Calculated properties

Formula; Space group; Case; Method; Remark; Result; measured
tetragonal AgCsCl2; -; -; WC; -; calculated E_gap 2.02 eV; AgCsCl2 (Cmcm): band gap = 4.17 eV (powder, UV-vis absorption)
SrCu2O3 (strontium copper oxide); No. 59; -; GGA-PBEsol; -; "lattice parameter a 3.911 Å; unit-cell parameter b 11.43 Å; c lattice constant 3.492 Å"; -
MgIn2SnAs4 (magnesium indium tin arsenide); No. 121; zinc dopant on a magnesium site, on 1 of 4 sublattice sites; HSE; doubtful: it includes the strain energy of another functional's geometry; substitution energy E_sub 0.61 eV; -
PtPdZn4; -; (100) film, about 8 Å thick (on the ordered crystal's own axes), with Ag for the outermost Zn; GGA-PBEsol; -; work function φ 4.41 eV; -
Zr3GeO8; I-42m; Li substituting for Ge, 1 in 4; GAM; -; "calculated largest Eg near the Fermi energy 3.539 eV; calculated E_gap (HOMO-LUMO) 0.024 eV"; -
Fe3ZnSb8 (iron zinc antimonide); No. 10; tin dopant on an antimony site (site 2 of 4), on 1 of 16 sublattice sites; PET-OMat-S (machine-learned potential); -; substitution energy E_sub 0.27 eV; -
MnAg3Se4; I-42m; (100) surface, 11.7 Å film; r²SCAN; -; work function φ 5.77 eV; -
Fe5Co3Pt2; P4/mmm; (110) surface, 7.7 Å film; GGA-PBEsol; -; "average nearest-neighbor distance 2.435 Å; distance between the top and bottom atomic planes of the slab 5.997 Å; minimum nearest-neighbour distance 2.340 Å"; -
CaPb2Br6 (calcium lead bromide); No. 12; nanosheet, 1L; LDA; -; E_vac − E_VBM 7.15 eV; -
Sn4Ir4Ti4LiNa3; No. 215; -; LDA; -; conduction-band effective mass 0.71 m_0; -
Nb4WAl intermetallic; No. 12; -; HSE12s; -; calculated E_gap 0.00 eV; -
PdAu4Ag3; -; (100) film, about 10 Å thick ({110} on the underlying tetragonal axes), with Li for the outermost Ag; HSE; -; near-Fermi-level density of states (DOS, window half-width ≈ 0.2 eV) 0.233 states/eV per atom; -
NaCl-type RaO; -; lanthanum dopant on a radium site, on 1 of 16 sublattice sites; r²SCAN; doubtful: the moment doesn't fit the electron count, so bands are partly filled on this k-mesh; "net μ_spin per cell 0.774 Bohr magnetons; highest spin magnetic moment among all atomic sites 0.023 Bohr magnetons"; -
BiAlO3 (bismuth aluminum oxide); -; film, in (100) orientation,, about 8 Å thick, orientation given in the ordered crystal's axes, with scandium in place of the outermost bismuth; HSE; -; calculated smallest valence-to-conduction band gap at the same k-point 3.972 eV; -
pilsenite (Bi4Te3); R-3m; (11-20) surface, 9.0 Å film; LDA; -; E_vac − E_VBM 4.45 eV; -
Co2Ni3 intermetallic; No. 139; -; SevenNet-l3i5 (machine-learned potential); without LO-TO splitting; highest Γ-point phonon frequency 325 cm^-1; -
Hf2TiV2S10 (hafnium titanium vanadium sulfide); No. 164; -; HSE; -; "near-Fermi-level density of states (DOS, window half-width ≈ 0.4 eV) 0.044 states/eV per atom; electron spin polarization in an energy window around EF 45.69 %; highest spin magnetic moment among all atomic sites 1.164 Bohr magnetons"; -
CaBa2B2S6; No. 12; -; r²SCAN; -; "lattice parameter a 11.56 Å; unit-cell parameter b 6.581 Å; c lattice constant 8.012 Å"; -
orthorhombic CuSrO2; -; rhenium dopant on a copper site, on 1 of 8 sublattice sites; PET-OMat-S (machine-learned potential); -; substitution energy E_sub 0.37 eV; -
CuAgAl2Te4; I-4; -; BEEF-vdW; -; θD from the mean sound velocity 205.7 K; -
CaNiGa2; Cmcm; (110) surface, 11.2 Å film; GGA-PBEsol; -; calculated E_gap 0.00 eV; -
Ti2Zr2MoC5 (titanium zirconium molybdenum carbide); No. 160; neutral zirconium on the titanium site (site 2 of 2), 40 atoms per supercell, pure elements as reference; HSE; doubtful: it includes the strain energy of another functional's geometry; energy of formation -0.12 eV; -
CaAs2 (calcium arsenide); No. 62; (010) face, thickness t = 3.8 Å; mTASK; -; E_vac − E_VBM 4.38 eV; -
BaCu2O2 (barium copper oxide); No. 141; hafnium dopant on a copper site, on 1 of 12 sublattice sites; LDA; -; calculated E_gap (HOMO-LUMO) 0.000 eV; -
HfPdTe4 (hafnium palladium telluride); No. 164; -; LDA; doubtful; near-Fermi-level density of states (DOS, window half-width ≈ 0.4 eV) 0.431 states/eV per atom; -
CoPtNi2 intermetallic; No. 119; (100) face, thickness t = 7.2 Å; PBEsol+DMFT; -; calculated E_gap 0.00 eV; -
MgNbPd6; P4/mmm; neutral Mg-on-Nb antisite, 32-atom cell; GGA-PBEsol; -; near-Fermi-level density of states (DOS, window half-width ≈ 0.4 eV) 0.697 states/eV per atom; -
LaSnO (lanthanum tin oxide); No. 129; (100) face, thickness t = 6.1 Å; MACE-MPA-0 (machine-learned potential); -; E_surf 0.64 J/m²; -
SrPtNiGa2 intermetallic; No. 129; neutral native strontium interstitial, 30 atoms per supercell, pure elements as reference; GGA-PBEsol; -; energy of formation 3.11 eV; -
CaAg2Se2 (calcium silver selenide); No. 164; cadmium dopant on a silver site, on 1 of 12 sublattice sites; r2SCAN-L; doubtful: it includes the strain energy of another functional's geometry; substitution energy E_sub 0.54 eV; -
K2Mo3As3 (potassium molybdenum arsenide); No. 187; neutral native molybdenum interstitial, 32 atoms per supercell, pure elements as reference; GAM; doubtful: it includes the strain energy of another functional's geometry; energy of formation 3.08 eV; -
InAlS3; Cmc21; sheet, 1 layer; r2SCAN+rVV10; -; cleavage energy 0.26 J/m²; -